Simulation summary

According to WC, ordered AlP0.5As0.5 [No. 160] (1 GPa) has a computed Eg of 1.30 eV.
According to r2SCAN+D4, HInO2 [Pmn21] (-2.4% biaxial strain in the (001) plane) has a computed Eg of 2.76 eV. Experimentally, HInO2 (Pmn21) has an optical gap of 3.7 eV (at an unstated temperature, by diffuse reflectance, on a powder).
According to PBE, Zn3InAlO6 [No. 160] (-0.75% [11-20] uniaxial strain) has a computed Eg of 1.26 eV.
At the LDA level, YSc2N3 [No. 12] shows a computed Eg of 0.00 eV.
According to r2SCAN, WMoSTe3 [P3m1] has a computed Eg of 0.17 eV.
According to HSEsol, Sc2O3 [No. 43] has a computed Eg of 4.24 eV. Experiment gives Sc2O3 (cubic, Ia-3) a band gap of 6.0 eV.
According to PBE, Ru2GeSi [P21] (-2.25% uniaxial strain along [010], other dimensions held) (remark: doubtful: the gap is so narrow that the bands may be crossed or inverted) has a computed Eg of 0.09 eV. When unstrained RuSi0.5Ge0.5 (alloy, P213) is measured, the band gap is 0.2 eV (electrical transport).
According to HSE06, ZrSSe [No. 156] has a computed Eg of 1.11 eV. Experiment gives ZrSSe (P-3m1) a band gap of 1.46 eV (single crystal, n-type, approximate).
According to HSE06@PBE, In2AlGaP4 [No. 6] has a computed Eg of 1.67 eV. Measurements on Al0.25Ga0.25In0.5P (alloy, F-43m) find a band gap of 2.25 eV (disordered alloy, at direct-indirect crossover composition).
According to LDA, Cd3HgZn2S6 [No. 156] (lattice fixed to that of Cd3HgZn2Se6) has a computed Eg of 0.17 eV.
According to PBE+D3(BJ), AsNbS4 [Cm] (on the lattice of SbNbS4) has a computed Eg of 0.00 eV.
According to PBE, FeCoTi4O8 [No. 216] has a computed Eg of 0.00 eV.
At the r2SCAN+rVV10 level, wurtzite InSb [P63mc] (remark: doubtful: the gap is so narrow that the bands may be crossed or inverted) shows a computed Eg of 0.11 eV. Measurements on InSb (zincblende, F-43m) find a band gap of 0.17 eV (300 K).
At the optB88-vdW level, WTiS3Se [P3m1] shows a computed Eg of 0.00 eV.
At the HSE06@PBE level, GaAl2P3 [No. 119] shows a computed Eg of 2.27 eV.
According to HSEsol, Ba2Ca3As2O2 [No. 139] has a computed Eg of 1.86 eV.